- MgZn3Cl8 (P1, #1): GGA-PBEsol hole effective mass (harmonic mean over directions) 1.384 mₑ, E_mix (ref. ZnCl2 and MgCl2, both Pna21) 0.601 meV atom⁻¹
- Ba2SrCaZr4O12 (I4/mmm, #139): GGA-PBEsol (remark: doubtful: it includes the strain energy of another functional's geometry) E_mix (ref. BaSrZr2O6 and BaCaZr2O6, both P4/mmm) 0.339 meV atom⁻¹
- Hf4PtS8Se2 (Cm, #8): GGA-PBE (remark: doubtful) hole effective mass (harmonic mean over directions) 0.388 mₑ
- zincblende tin carbide (110) surface (F-43m, #216), d_slab = 3.6 Å, hydrogen termination: r²SCAN IP 5.1 eV
- AlIn3P2As2 (Fmm2, #42): SevenNet-l3i5 (machine-learned potential) heat of formation -0.3 eV per atom
- Ba2IrO4 (001) surface (I4/mmm, #139), thickness t = 13.1 Å: DFT-LDA density of states within about 0.2 eV of the Fermi energy 0.493 states/eV per atom
- 4H diamond (C) (P63/mmc): PW91 cell volume per atom 6 Å3/atom [expt.: C (Fd-3m): volume = 5.67 Å³/atom (diffraction)]
- TaNbN2 (11-20) surface (P-6m2, #187), thickness t = 5.8 Å: r²SCAN (remark: doubtful: it includes the strain energy of another functional's geometry) surface energy per unit area 3.3 J/m2